Computed values

Q: What does DFT (r2SCAN) give for ZnHg2Te3 (space group Cc, No. 9)?
A: The volume is 33 Å³/atom.

Task: estimate the DFT-PBEsol result for CuIr2La6 (space group P-31m, No. 162).
Answer: volume 33 Å³/atom

Task: estimate the r²SCAN+rVV10 result for HgAcCsTe3 (space group Cmcm, No. 63).
Answer: volume 41 Å³/atom

Task: estimate the hybrid DFT (HSE06) result for Cu7PS6 (space group P213).
Answer: volume 16 Å³/atom

Task: estimate the DFT (r2SCAN) result for Bi7GaSb8O32 (space group C2).
Answer: volume 13 Å³/atom

As measured, LiBa2OsO6 (Fm-3m) has a volume of 13.31 Å³/atom (diffraction).
Q: What does DFT (r2SCAN) give for LiBa2OsO6 (space group Fm-3m)?
A: The volume is 13 Å³/atom.

Q: What does DFT (r2SCAN) give for Cr2VSi6 (space group C222, No. 21)?
A: The volume is 12 Å³/atom.

Task: estimate the r²SCAN+rVV10 result for MgCuO2 (space group Cmme, No. 67).
Answer: volume 9 Å³/atom

Q: What does DFT (r2SCAN) give for MnPd2Cd (space group I4/mmm)?
A: The volume is 16 Å³/atom.

Q: What does r²SCAN+rVV10 give for Zr3InS (space group Cmcm)?
A: The volume is 21 Å³/atom.

Experiment gives SnCoZr (P-62m) a volume of 17.48 Å³/atom (diffraction).
Q: What does DFT (r2SCAN) give for SnCoZr (space group P-62m, No. 189)?
A: The volume is 18 Å³/atom.

Q: What does DFT (r2SCAN) give for Pd8Zr (space group I4/mmm, No. 139)?
A: The volume is 15 Å³/atom.

Task: estimate the DFT (r2SCAN) result for Al2SeO6 (space group Pnnm, No. 58).
Answer: volume 9 Å³/atom

Task: estimate the DFT (r2SCAN) result for SnAgPd14 (space group P4/mmm, No. 123).
Answer: volume 15 Å³/atom

Task: estimate the DFT (r2SCAN) result for ordered MgSn0.5Si0.5P2 (space group I-4, No. 82).
Answer: volume 23 Å³/atom

In the lab, WCu2O4 (P1) shows a volume of 12.58 Å³/atom (diffraction).
Task: estimate the DFT (r2SCAN) result for WCu2O4 (space group P-1, No. 2).
Answer: volume 13 Å³/atom